First-principles data

Task: estimate the r2SCANh result for Mg₃SeS₂ (space group #9).
Answer: computed least direct gap 4.31 eV, computed band gap with spin-orbit coupling 4.25 eV, density 2.52 g/cm³ and energy above competing phases 28 meV/atom

Q: What does DFT-HSE06 give for Zn₃GaS₄Cl (space group #82)?
A: The computed least direct gap is 3.15 eV.

Task: estimate the r2SCAN+rVV10 result for B₁₀O₉N₄ (space group #174) (remark: no self-trapped carrier was found).
Answer: hole self-trapping energy 0.00 eV

Task: estimate the DFT-r2SCAN result for 2H-BaNiO3 (space group P63/mmc).
Answer: density 6.13 g/cm³, energy above competing phases -106 meV/atom and cohesive energy 5.00 eV/atom

Q: What does the study of doping limits (r2SCAN, against HSE06's band edges) give for Sr₃PbO₄ (space group #160)?
A: The p-type doping limit above the valence-band top is -0.90 eV and the n-type doping limit below the conduction-band bottom is 2.00 eV.

Task: estimate the DFT-r2SCAN result for Y₄BiSb₃ (space group #166).
Answer: bulk modulus 62 GPa

Task: estimate the DFT-r2SCAN result for the (112̄) facet of CrSi₁₁O₂₅ (space group #3) (no spin) (remark: may be polar).
Answer: surface energy 1.57 J/m²

Task: estimate the r2SCAN+U+rVV10 result for GeTaMoO₆ (space group #102).
Answer: largest atomic moment 1.69 μB, magnetisation 0.00 T and lead of parallel spins over the best other order -16 meV per magnetic atom

Task: estimate the r2SCAN+D4 result for Ni₃CrMoO₈(SO₄) (space group #2).
Answer: volume 11.4 Å³ per atom

Q: What does DFT-r2SCAN give for La₆UN₈ (space group #225)?
A: The bulk modulus is 127 GPa.

In experiments on SrSiO3 (C2/c), the formation enthalpy is -1633.9 kJ/mol (298 K).
Q: What does DFT-r2SCAN give for SrSiO3 (space group Pm-3m)?
A: The formation energy is -2.99 eV per atom.

Q: What does DFT-r2SCAN give for Sr2C2O (space group Pnma)?
A: The bulk modulus is 50 GPa.

Task: estimate the r2SCAN+U+rVV10 result for CuPd(HCO₃)(NO₃)₃ (space group #4).
Answer: magnetic moment 0.00 μB per atom

Task: estimate the r2SCAN+rVV10 result for the (001) facet of Li₃V₄O₁₂ (space group #2) (remark: a learned potential puts a cut that couldn't be used 0.11 J/m² lower).
Answer: semilocal ionisation energy 5.32 eV and semilocal electron affinity 4.05 eV

Q: What does r2SCAN+rVV10 give for Mo₂N₃ (space group #194)?
A: The volume is 9.7 Å³ per atom.

Task: estimate the DFT-HSE06 result for Ba₂AgBiTe (space group #194).
Answer: computed least direct gap 0.65 eV and computed band gap with spin-orbit coupling 0.20 eV

Task: estimate the DFT-r2SCAN result for spinel magnesium scandium selenide (space group #227).
Answer: volume 24.9 Å³ per atom

Q: What does DFT-r2SCAN give for the Hᵢ defect in Mg₅InSb₄ (space group #10)?
A: The change of the cell's net moment with one H atom added is 0.00 μB.

Q: What does DFT-r2SCAN give for MnCrN₂ (space group #123)?
A: The magnetic moment is 0.00 μB per atom.

Q: What does r2SCAN+U give for the (001) surface of Be2NiMnAl2O8 (space group P21/c) (remark: may be polar)?
A: The surface energy is 1.92 J/m².

Task: estimate the r2SCAN+rVV10 result for NaGe₃₀MoTe₃₂ (space group #160).
Answer: density 6.13 g/cm³, energy above competing phases 53 meV/atom and cohesive energy 3.32 eV/atom

Task: estimate the DFT-r2SCAN result for PbMg₃Ti₄O₁₂ (space group #148).
Answer: magnetic moment 0.00 μB per atom

Q: What does DFT-HSE06 give for Ba₄Nb₃F₂₃ (space group #9)?
A: The computed band gap is 6.33 eV.

Experimentally, RuSi (P213) has a band gap of 0.26 eV (electrical transport).
Q: What does evGW0 give for FeSi-type ruthenium monosilicide?
A: The computed band gap is 0.48 eV.